Computed values

- MgHgS2 [R3m]: DFT-PBEsol average volume per atom 24.0 Å3/atom
- trigonal selenium [No. 154], at 1 GPa: PBE+D3(BJ) average volume per atom 23.5 Å3/atom; vs measured: Se (P3121) at ambient pressure: volume 26.10 Å³/atom (diffraction)
- Ga2ScN3 [No. 156]: MACE-MPA-0+D3(BJ) (machine-learned potential) average volume per atom 12.3 Å3/atom
- SnGeSi2O8 [No. 35]: DFT-PBE average volume per atom 9.5 Å3/atom
- VNbTa2O10 [No. 6]: MACE-MPA-0 (machine-learned potential) average volume per atom 12.3 Å3/atom
- tin dioxide [No. 122]: revPBE+D3(BJ) (remark: doubtful: it relaxed to a cell whose proportions differ from the given one's by over 8%) average volume per atom 20.7 Å3/atom; vs measured: SnO2 (P42/mnm): volume 11.92 Å³/atom (diffraction)
- WTiCN [No. 160]: DFT-PBEsol average volume per atom 9.9 Å3/atom
- Al6Ru2Rh [No. 12], at 15 GPa: DFT-PBE average volume per atom 15.4 Å3/atom
- Fe2NiNO [I4mm]: SevenNet-0 (machine-learned potential) average volume per atom 9.6 Å3/atom
- GeSi5N8 [Pm], -2% biaxial strain in the (010) plane: DFT-r2SCAN average volume per atom 10.4 Å3/atom
- CoMgO2 [No. 8], -0.5% biaxial strain in the (100) plane: rigid-ion Morse (force field) average volume per atom 12.0 Å3/atom
- Si2CGe [No. 8]: DFT-PBE average volume per atom 14.9 Å3/atom
- Pt2AlCuF12 [No. 2]: DFT-PBEsol average volume per atom 12.4 Å3/atom
- indium nitride: DFT (LDA) average volume per atom 15.0 Å3/atom; vs measured: volume 15.39 Å³/atom (diffraction)
- B6N5As [P-62m]: GFN1-xTB (tight binding) average volume per atom 9.8 Å3/atom
- PdPtNb6 [No. 123], +0.5% biaxial strain in the (110) plane: PET-OMAD-S (machine-learned potential) average volume per atom 16.9 Å3/atom
- Al2ScLaO6 [No. 121]: PET-OMat-S (machine-learned potential) average volume per atom 10.4 Å3/atom
- alpha-quartz SiO2 [P3221], -2% uniaxial strain along [0001]: MACE-MPA-0 (machine-learned potential) average volume per atom 13.2 Å3/atom; vs measured: unstrained SiO2 (P3121): volume 12.58 Å³/atom (diffraction)
- HgSn2Pb3S6 [No. 99], at 0.5 GPa: DFT (LDA) average volume per atom 23.1 Å3/atom
- Cd4Se3Te [No. 156]: r2SCAN+D3(BJ)-ATM average volume per atom 30.0 Å3/atom
- zinc metasilicate [No. 155]: DFT-r2SCAN average volume per atom 8.9 Å3/atom; vs measured: ZnSiO3 (C2/c): volume 11.05 Å³/atom (diffraction)
- Cd4S3Se [No. 8], -4.5% biaxial strain in the (001) plane: DFT-PBE average volume per atom 25.9 Å3/atom
- chromium antimonide [No. 194], started as wurtzite: DFT-PBE average volume per atom 25.7 Å3/atom
- cubic niobium carbide: vdW-DF-cx average volume per atom 11.1 Å3/atom; vs measured: volume 11.16 Å³/atom (diffraction)
- AlGaIn2O6 [No. 146], +1.2% uniaxial strain along [1-100]: MACE-MPA-0 (machine-learned potential) average volume per atom 11.0 Å3/atom
- CoRhRuNb [No. 47]: DFT-PBEsol average volume per atom 13.4 Å3/atom
- cobalt disilicide [No. 164]: DFT-PBE average volume per atom 12.4 Å3/atom; vs measured: CoSi2 (Fm-3m): volume 12.87 Å³/atom (diffraction)
- V3Bi3N8 [No. 6], -2.4% uniaxial strain along [100]: SevenNet-0 (machine-learned potential) average volume per atom 16.9 Å3/atom
- TiZr2HfO8 [No. 6], -1.5% biaxial strain in the (100) plane: DFT-PBEsol average volume per atom 10.9 Å3/atom
- CdMgS2 [P3m1]: DFT-PBEsol average volume per atom 23.7 Å3/atom
- ScTi3C4 [Cmmm], +1.5% biaxial strain in the (010) plane: GFN1-xTB (tight binding) average volume per atom 10.2 Å3/atom
- zinc-blende GaAs [F-43m], at 4 GPa: DFT-PBEsol average volume per atom 22.0 Å3/atom; vs measured: GaAs (F-43m) at ambient pressure: volume 22.59 Å³/atom (diffraction)